crystal	symmetry	theory	bulk elastic modulus [GPa]	observed
Sb2Te3	P63mc, hexagonal	r2SCAN+rVV10	31	Sb2Te3 (R-3m): bulk modulus = 40 GPa (equation of state with B' = 4.0)
RbKLiFeF6	F-43m, cubic	DFT-r2SCAN	52	-
Bi13Sb2	C2/m, monoclinic	r2SCAN+rVV10	35	-
Cu2HfSe3	C2/m, monoclinic	r2SCAN+rVV10	59	-
Sr2RuC18H18Cl6	P-3, trigonal	r2SCAN+rVV10	47	-
InSbTe3	R3m, rhombohedral	r2SCAN+rVV10	27	-
Be3SiAs2Se2	Pmc21, orthorhombic	DFT-r2SCAN	81	-
GdTiMoO6	P212121, orthorhombic	r2SCAN+U	175	-